Computed values

Within HSE06, rhombohedral Sc2Y2GaN5 (R-3m) is found to have a crystallographic density D_x of 5.564 g/cm^3, a mean nearest-neighbour distance of 2.286 Å, an a-axis lattice constant of 3.266 Å, a lattice parameter c of 39.48 Å and an avg. NN distance at the Y site (6 neighbors) of 2.375 Å.
Within HISS, tetragonal MgZr2Pt9 (P4/mmm) is found to have an atomic volume of 15.6 Å³ per atom.
Within PET-OMAD-S (machine-learned potential), trigonal AgSnSb (P3m1) (-0.5% biaxial strain parallel to (0001)) is found to have an atomic volume of 24.3 Å³ per atom.
Within HSE06, Ba4AgAuO6 (Cmcm) (at 5 GPa) is found to have a computed energy gap of 2.90 eV.
tetragonal Ti6RuRh (I4/mmm) was studied in HSE06, where its density of electronic states g(E) within roughly 0.2 eV on either side of the Fermi level equals 0.735 states/eV per atom, its G_Hill equals 83.36 GPa, its Hill Young's modulus E_H equals 213.0 GPa, its elastic tensor component C11 equals 261.3 GPa, its elastic tensor component C12 equals 135.7 GPa and its elastic tensor component C13 equals 107.6 GPa.
monoclinic Cu2HgSnSSe3 (Cm) (uniaxial strain ∥ [001]: -1.5%) was studied in vdW-DF-cx, where its atomic volume equals 24.3 Å³ per atom.
monoclinic Al2Mo5 (C2/m) was studied in PBEsol, where its computed energy gap equals 0.00 eV.
B2 TiAu (Pm-3m) (at 7.5 GPa) was studied in HSE06, where its density of electronic states g(E) within roughly 0.2 eV on either side of the Fermi level equals 0.472 states/eV per atom, its near-E_F spin polarization equals 13.88 % and its maximum local spin moment equals 0.966 μB. As measured, TiAu (Pmma) has an ordered moment of 0.15 μB (for Ti, at 2 K, by neutron diffraction, on a polycrystal).
PtCo3 (Imm2) was studied in PET-OMat-S (machine-learned potential), where its B_0 equals 170 GPa.
rhombohedral Ti2Mo2C3 (R3m) was studied in PBEsol, where its formation enthalpy equals -0.46 eV atom⁻¹.
Cd4MgIn3 (R-3m) was studied in PET-OMat-S (machine-learned potential), where its elastic tensor component C11 equals 43.97 GPa, its elastic tensor component C12 equals 37.69 GPa, its elastic tensor component C13 equals 30.61 GPa, its elastic tensor component C33 equals 46.82 GPa and its elastic tensor component C44 equals -13.99 GPa.
tetragonal Ti3Ru2Ir (I4/mmm) (I4/mmm ordering, 67% unlike pairs) was studied in PET-MAD-S 1.6 (machine-learned potential), where its formation enthalpy equals -0.90 eV atom⁻¹.